DFT results

At the PET-MAD-S 1.6 (machine-learned potential) level, Ge2N2O (Imm2) (-1.5% uniaxial strain along [010]) shows an average volume per atom of 14 Å³ per atom. Experimentally, unstrained Ge2N2O (Cmc21) has a volume of 13.68 Å³/atom (diffraction).
According to DFT (LDA), Cd1 S3 Sn1 (R3m) has an average volume per atom of 21 Å³ per atom.
According to DFT (r2SCAN), CuAu-type NiPt has an average volume per atom of 13 Å³ per atom.
At the DFT (PBEsol) level, Co1 Ni2 Pt3 (C2/m) (biaxial ε$_∥$ = -0.75%, (001) plane) shows an average volume per atom of 13 Å³ per atom.